PET-MAD-S 1.6 (machine-learned potential) gives ordered SnS<sub>0.5</sub>Te<sub>0.5</sub> (Cm, No. 8) (uniaxial strain ε = -2% along [100]) a volume of 29.0 A^3/atom.

LDA gives YSiGeNbS<sub>8</sub> (I-4m2, No. 119) (-3% equibiaxial strain in (001)) a volume of 20.1 A^3/atom.

PBE+U predicts that the Tb-Gd-Pt compound Tb<sub>3</sub>Gd<sub>2</sub>Pt<sub>3</sub> (P6<sub>3</sub>/mcm, No. 193) has a volume of 24.6 A^3/atom.

PET-OMat-S (machine-learned potential) predicts that ordered HgS<sub>0.5</sub>Te<sub>0.5</sub> (P3m1, No. 156) (uniaxial strain ε = -2% along [0001]) has a volume of 31.7 A^3/atom.

SevenNet-0 (machine-learned potential) gives Mg<sub>4</sub>Zn<sub>3</sub>O<sub>7</sub> (magnesium zinc oxide) (R-3m, No. 166) a volume of 9.9 A^3/atom.

PBEsol gives ordered MgS<sub>0.25</sub>Se<sub>0.25</sub>Te<sub>0.5</sub> (Amm2, No. 38) a volume of 28.5 A^3/atom.

PBEsol predicts that ordered CoGe<sub>0.5</sub>Si<sub>0.5</sub> (P2<sub>1</sub>/m, No. 11) has a volume of 12.0 A^3/atom.

PBE+D3(BJ) predicts that the Ti-W compound Ti<sub>2</sub>W<sub>3</sub> (Fmmm, No. 69) (-0.75% equibiaxial strain in (010)) has a volume of 15.5 A^3/atom.

PBE+D3(BJ) predicts that demicheleite-(Br) (BiSBr) (Pnma) (-1.5% biaxial strain in the (100) plane) has a volume of 26.3 A^3/atom. When unstrained BiSBr (Pnma) is measured, the volume is 26.00 Å³/atom (diffraction).

LDA predicts that ordered Ga<sub>0.5</sub>Al<sub>0.5</sub>Bi (P-4m2, No. 115) (uniaxial strain ε = -2% along [001]) has a volume of 30.5 A^3/atom.

LDA gives ordered Cd<sub>0.25</sub>Zn<sub>0.75</sub>S<sub>0.75</sub>Se<sub>0.25</sub> (Cm, No. 8) (+0.8% equibiaxial strain in (001)) a volume of 20.7 A^3/atom.

AM05 gives zinc-blende CdS (F-43m) (+1% uniaxial strain along [111]) a volume of 25.4 A^3/atom. Experimentally, unstrained CdS (F-43m) has a volume of 24.81 Å³/atom (diffraction).

r²SCAN gives Co (Fm-3m) (spins ferromagnetic) a volume of 10.8 A^3/atom. Experiment gives Co (Fm-3m) a volume of 11.17 Å³/atom (diffraction).

CHGNet 0.3.0 (machine-learned potential) predicts that La<sub>2</sub>FeAlO<sub>6</sub> (lanthanum iron aluminum oxide) (P4/mmm, No. 123) (at 20 gigapascals) has a volume of 10.7 A^3/atom.

SevenNet-l3i5 (machine-learned potential) gives CaHfO2F2 (R3m) a volume of 12.5 A^3/atom.

PBEsol predicts that Ga<sub>2</sub>AlSb<sub>3</sub> (gallium aluminum antimonide) (P3m1, No. 156) has a volume of 28.7 A^3/atom.